{"compound": "In3P2As", "space_group": "P3m1", "system": "(11-20) surface plane, 8.4 Å slab", "method": "HSE06@PBE", "electron affinity χ [eV]": 3.80}
{"compound": "Be3ZnSTeSe2", "space_group": "Cm", "system": "(010) surface, 11.4 Å film", "method": "DFT (LDA)", "theoretical lowest direct bandgap [eV]": 1.659}
{"compound": "MoSTe", "space_group": "Cm", "system": "sheet, 1 layer", "method": "DFT (LDA)", "remark": "doubtful", "directionally averaged hole effective mass (harmonic mean) [m_0]": 1.144}
{"compound": "NbSe2Br2", "space_group": "P-1", "system": "2D slab, layer count 2", "method": "GLLB-SC", "theoretical lowest direct bandgap [eV]": 1.832}
{"compound": "ZrTiCoSi2", "space_group": "I-4m2", "system": "Nb-on-Zr substitution (Nb_Zr), 1-in-5 replacement", "method": "DFT-PBEsol", "substitution energy E_sub [eV]": 1.47}
{"compound": "boron nitride (BN)", "system": "Si-on-N substitution (Si_N) in a sheet, 1-in-16 replacement", "method": "DFT-PBE", "remark": "doubtful: it includes the strain energy of another functional's geometry", "substitution energy E_sub [eV]": 7.57}
{"compound": "TiSTe", "system": "Cl substituting for Te in a sheet, 1 in 12", "method": "DFT-PBEsol", "remark": "doubtful", "workfunction [eV]": 5.15}
{"compound": "GaAlO3", "system": "(100) film, about 12 Å thick (on the ordered crystal's own axes), with In for the outermost Al", "method": "HSE06@PBE", "theoretical lowest direct bandgap [eV]": 3.816}
{"compound": "Cu3Al2", "system": "(001) film, about 8 Å thick ({210} on the underlying cubic axes)", "method": "LDA (VWN)", "theoretical band gap [eV]": 0.00}
{"compound": "cadmium chloride (CdCl2)", "space_group": "R-3m", "system": "2D slab, layer count 5", "method": "r2SCAN+D3(BJ)", "effective mass of electrons [m_0]": 0.38}
{"compound": "RhCuAl4", "space_group": "I422", "system": "(100) surface plane, 9.0 Å slab", "method": "PET-MAD-S 1.6 (machine-learned potential)", "E_surf [J m⁻²]": 1.69}
{"compound": "FeB-type hafnium monosilicide", "space_group": "Pnma", "system": "(100) surface plane, 6.8 Å slab", "method": "DFT (LDA)", "remark": "doubtful: it includes the strain energy of another functional's geometry", "E_surf [J m⁻²]": 2.85}
{"compound": "Sc2Pt3Si2", "space_group": "Pbam", "system": "(010) surface, 13.1 Å film", "method": "vdW-DF-cx", "theoretical band gap [eV]": 0.00}
{"compound": "AgAsO3", "space_group": "R-3c", "method": "MACE-MPA-0 (machine-learned potential)", "formation energy [eV per atom]": -0.77}
{"compound": "ordered Ge0.75Si0.25", "space_group": "P3m1", "system": "neutral Li at an interstitial site (Li_i), 36-atom simulation cell, Ge-rich chemical potentials", "method": "PET-MAD-S 1.6 (machine-learned potential)", "formation energy [eV]": -0.21}
{"compound": "thortveitite-type cadmium pyrovanadate", "system": "(110) surface plane, 11.1 Å slab", "method": "B3LYP", "electron affinity χ [eV]": 4.02}
{"compound": "γ-triphosphorus pentanitride", "system": "(100) surface plane, 3.9 Å slab", "method": "DFT (LDA)", "E_surf [J m⁻²]": 3.06}
{"compound": "NbVO5", "space_group": "Cc", "method": "DFT-PBE", "a [Å]": 12.44, "b-axis length [Å]": 4.841, "c [Å]": 5.589}
{"compound": "Hf2Ti3MoN6", "space_group": "Cm", "method": "PBEsol+SOC", "near-Fermi-level density of states (DOS, window half-width ≈ 0.4 eV) [states/eV per atom]": 0.409}
{"compound": "KNa2AsO4", "space_group": "I-42m", "method": "r2SCAN+D3(BJ)-ATM", "remark": "doubtful: it includes the strain energy of another functional's geometry", "formation energy [eV per atom]": -1.92}
{"compound": "epsilon-gallium telluride", "space_group": "P-6m2", "system": "2D slab, layer count 2", "observed": "GaTe (C2/m): ionisation energy 4.95 eV", "method": "DFT-HSE06", "remark": "doubtful", "IP [eV]": 5.15}
{"compound": "Nowotny–Juza lithium zinc phosphide", "observed": "volume 16.08 Å³/atom (diffraction)", "method": "DFT-PBEsol", "volume per atom [A^3/atom]": 15.2}
{"compound": "Ga2AlBN2P2", "space_group": "Pm", "method": "DFT-HSE06", "remark": "doubtful", "theoretical band gap [eV]": 0.85}
{"compound": "Zr3Cd", "space_group": "Pm-3m", "method": "LDA (VWN)", "theoretical band gap [eV]": 0.00}
{"compound": "hafnium tetrachloride (HfCl4)", "space_group": "P2/c", "observed": "formation enthalpy -2.05 eV/atom", "method": "PBE+D3(BJ)", "formation energy [eV per atom]": -1.95}
{"compound": "CdHgAsI", "space_group": "R3m", "system": "(11-20) surface, 6.7 Å film", "method": "DFT (LDA)", "E_surf [J m⁻²]": 0.23}
{"compound": "Fe2Co5", "space_group": "C2/m", "system": "(100) surface plane, 3.9 Å slab", "method": "DFT-PBE", "magnetization M [Bohr magnetons per atom]": 2.11}
{"compound": "Pt2Si", "space_group": "I4/mmm", "system": "(100) surface, 7.9 Å film", "method": "DFT-PBE", "near-Fermi-level density of states (DOS, window half-width ≈ 0.2 eV) [states/eV per atom]": 0.563}
{"compound": "W2MoN3", "space_group": "Cm", "method": "DFT-PBE", "remark": "without LO-TO splitting", "highest Γ-point phonon frequency [1/cm]": 507}
{"compound": "WMoO6", "space_group": "Pmn21", "system": "sheet, 1 layer", "method": "r2SCAN+rVV10", "formation energy [eV per atom]": -2.14}
{"compound": "CoNiSi4", "space_group": "R-3m", "system": "Sn substituting for Si (10-fold site), 1 in 16", "method": "MACE-MPA-0 (machine-learned potential)", "substitution energy E_sub [eV]": 1.51}
{"compound": "ordered LiCl0.75Br0.25", "space_group": "R-3m", "method": "DFT-PBE", "remark": "without LO-TO splitting", "highest Γ-point phonon frequency [1/cm]": 379}